Simulation summary

Al2B3N5 (space group C2, monoclinic), -1.5% biaxial strain parallel to (001); GGA-PBEsol; mean electron effective mass 0.39 electron masses
TaPtGe (space group P4/nmm, tetragonal), P = 2 GPa; r²SCAN; volume 16.8 Å³ per atom
MnPBr (space group Pca21, orthorhombic), ISPIN = 1; AM05 (remark: doubtful); density of states within about 0.4 eV of the Fermi level 1.247 states/eV per atom
KLaV2O6 (space group P4/mmm); r²SCAN (remark: doubtful); spin polarisation near the Fermi level 99.89 %
3C-SiC (space group F-43m), +1% uniaxial strain along [001]; GFN1-xTB (tight binding) (remark: without LO-TO splitting); highest zone-center phonon frequency 684 cm⁻¹ [experiment: unstrained SiC (3C (zinc blende), F-43m): highest zone-centre phonon = 797.5 cm⁻¹ (292 K, FTIR reflectance)]
InGaP2 (space group R-3m, rhombohedral); r²SCAN (remark: doubtful); mean Fermi velocity 6.837 10⁵ m/s
CuPt-ordered InGaSb2; optB86b-vdW (remark: doubtful: it includes the strain energy of another functional's geometry); formation energy -0.06 eV per atom
GeSb2Te4, 2D sheet; GGA-PBEsol; electron affinity 4.13 eV
Ca3MgF8 (space group Cmmm, orthorhombic), -3% biaxial strain in (010), no Poisson relaxation; GGA-PBE; energy relative to the unstrained cell 18.01 meV/atom; mean in-plane stress, positive in tension -7.192 GPa
Bi2Te3, 2D sheet, isotropic in-plane strain of +1.5%; r²SCAN; ionization potential 5.72 eV
CdHgZnS3 (space group P3m1, trigonal), -2.4% biaxial strain parallel to (0001); Stillinger-Weber (force field); lowest optical phonon at the zone centre (negative if imaginary) 53.91 cm⁻¹
HfW2ZrSi4 (space group Pm, monoclinic); GGA-PBEsol; volume 15.5 Å³ per atom
VSSe, 2D sheet; PBE+U; net magnetic moment 0.33 μB per atom
beta-NiZn (space group Pm-3m), -3.6% uniaxial strain along [001]; r²SCAN; density of states within about 0.2 eV of the Fermi level 0.467 states/eV per atom; mean Fermi velocity 5.607 10⁵ m/s; uniaxial stress, positive in tension -0.288 GPa
Sc3SnGe (space group Pm-3m, cubic); GGA-PBE; volume 25.4 Å³ per atom
Cd4GeS3Te2 (space group I4mm, tetragonal), with the lattice vectors of Cd4SnS3Te2; LDA; density of states within about 0.2 eV of the Fermi level 0.148 states/eV per atom
TaSiC2 (space group R3m); PET-OMat-S (machine-learned potential) (remark: without LO-TO splitting); highest zone-center phonon frequency 721 cm⁻¹
AlN (space group P63/mmc, hexagonal), starting model isostructural with NiAs; TPSS; bulk modulus 247 GPa [experiment: AlN (wurtzite, P63mc): bulk modulus = 208 GPa (powder, high-pressure XRD)]
TaZrSe4 (space group P-3m1, trigonal); PBE+D3(BJ); formation energy -0.98 eV per atom
Ta4Co7Ni (space group C2/m, monoclinic); EAM (force field); volume 13.0 Å³ per atom
h-ScN (space group P63/mmc); HSE; calculated band gap 1.44 eV [experiment: ScN (Fm-3m): band gap = 0.9 eV]
CuHg3 (space group I4/mmm, tetragonal); GGA-PBEsol; density 14.37 g/cm³; mean distance to the nearest neighbour 2.997 Å; lattice constant a 4.280 Å; lattice constant c 8.395 Å; shortest distance from Hg to another atom 2.997 Å
rocksalt TiC (space group Fm-3m, cubic); GGA-PBEsol; lattice constant a 4.295 Å; density 5.021 g/cm³; mean distance to the nearest neighbour 2.147 Å; shortest distance from Ti to its first shell of neighbours 2.147 Å; longest distance from Ti to its first shell of neighbours 2.147 Å [experiment: a = 4.319 Å (NaCl type), density = 4.91 g/cm³ (293 K)]
CdCoO2 (space group Pmmm, orthorhombic); GGA-PBE; density of states within about 0.4 eV of the Fermi level 0.495 states/eV per atom; largest spin moment on one atom 2.503 μB